First-principles data

According to r²SCAN, Pd4SnSb3 in Imm2 has an average volume per atom of 20 Å3/atom. At the r²SCAN level, VMnCo2 in #225 shows an average volume per atom of 12 Å3/atom. According to r²SCAN, zinc-blende InAs in F-43m has an average volume per atom of 28 Å3/atom. Experiment gives it a volume of 27.79 Å³/atom (diffraction). At the r²SCAN level, V6CN in #2 shows an average volume per atom of 11 Å3/atom. At the r²SCAN level, 6H-perovskite Ba3CeIr2O9 shows an average volume per atom of 15 Å3/atom. At the r2SCAN+rVV10 level, TlYTeSe in #166 shows an average volume per atom of 31 Å3/atom. According to GGA-PBEsol, CaScHf3N5 in #12 has an average volume per atom of 12 Å3/atom. According to r²SCAN, ordered NiSn0.5Ge0.5 in #59 has an average volume per atom of 15 Å3/atom. According to GGA-PBEsol, Y4Sc3S8 in #139 has an average volume per atom of 20 Å3/atom. At the r²SCAN level, ThW2 in #227 shows an average volume per atom of 21 Å3/atom. According to r²SCAN, Co2B in #140 has an average volume per atom of 9 Å3/atom. When it is measured, the volume is 8.85 Å³/atom (diffraction). According to r2SCANh, NaLi5Cu4Be5Sn4SiS20 in #82 has an average volume per atom of 19 Å3/atom.